Computed values

compound & space group & case & theory & cell volume per atom [Å³/atom] & experiment \\
\hline
wurtzite CdTe & P63mc & +1% uniaxial strain along [1-100] & bond-order (force field) & 34 & unstrained CdTe (F-43m): volume = 34.01 Å³/atom (diffraction) \\
lead metatantalate (PbTa2O6) & Pnma & - & PET-OMAD-S (machine-learned potential) & 13 & - \\
CaFeOS & Cmc21 & at 4 GPa & DFT (PBE) & 16 & CaFeOS (P63mc) at ambient pressure: volume = 17.29 Å³/atom (293 K, diffraction) \\
α-quartz silicon dioxide & P3221 & - & DFT (r2SCAN) & 13 & volume = 12.56 Å³/atom (diffraction) \\
Al3 Cu2 Pt1 & P4/mmm & - & DFT (PBEsol) & 14 & - \\
berthierite (FeSb2S4) & Pnma & at 4 GPa & DFT (LDA) & 18 & FeSb2S4 (Pnma) at ambient pressure: volume = 21.77 Å³/atom (diffraction) \\
Au2 P1 & Fd-3m & - & DFT (PBE) & 19 & - \\
cupric sulfide (CuS) & P42/mmc & -1.5% uniaxial strain along [110] & MACE-MPA-0 (machine-learned potential) & 18 & unstrained CuS (P63/mmc): volume = 17.04 Å³/atom (diffraction) \\
C4 Ti2 W1 Zr1 & R-3m & -1.5% biaxial strain in the (0001) plane & DFT (PBEsol) & 10 & - \\
As4 In5 N1 & Cm & - & GFN1-xTB (tight binding) & 25 & - \\
ordered W0.5Mo0.5Se2 & P-6m2 & - & PET-MAD-S 1.6+D3(BJ) (machine-learned potential) & 21 & - \\
In1 Pd2 Sr2 & C2/c & +3% biaxial strain in the (100) plane & DFT (PBEsol) & 26 & unstrained In1 Pd2 Sr2 (C2/c): volume = 25.54 Å³/atom (diffraction) \\
δ1-molybdenum mononitride & - & -3% biaxial strain in the (10-10) plane & DFT (PBE) & 10 & unstrained MoN (P63mc): volume = 10.01 Å³/atom (diffraction) \\
rh-indium sesquioxide & - & - & PBEsol+D3(BJ) & 13 & volume = 12.61 Å³/atom (diffraction) \\
WMoSe2Te2 & P3m1 & -0.5% biaxial strain in the (0001) plane & PBE+D3(BJ) & 22 & - \\
C2 Ge2 Hf1 Si3 & R3m & - & DFT (PBEsol) & 15 & - \\
C3 Hf1 N1 Zr3 & R3m & +2.4% biaxial strain in the (0001) plane & PET-OMAD-S (machine-learned potential) & 13 & - \\
Ni1 Ru1 Si2 & P21 & - & PET-OMat-S (machine-learned potential) & 12 & - \\
Pb6C5 & C2/m & - & MACE-MPA-0 (machine-learned potential) & 19 & - \\
Al1 Sb1 V6 & Pm-3 & - & SevenNet-l3i5 (machine-learned potential) & 15 & - \\
Li2RhIn & F-43m & at 5 GPa & DFT (r2SCAN) & 15 & - \\
PbHfO2S & P4/mmm & at 12 GPa & DFT (r2SCAN) & 16 & - \\
rock-salt ZrN & Fm-3m & +1.5% uniaxial strain along [001] & DFT (PBEsol) & 12 & unstrained ZrN (Fm-3m): volume = 11.99 Å³/atom (diffraction) \\
Co1 Ru1 Si2 & P4/mmm & at 9 GPa & DFT (PBEsol) & 11 & - \\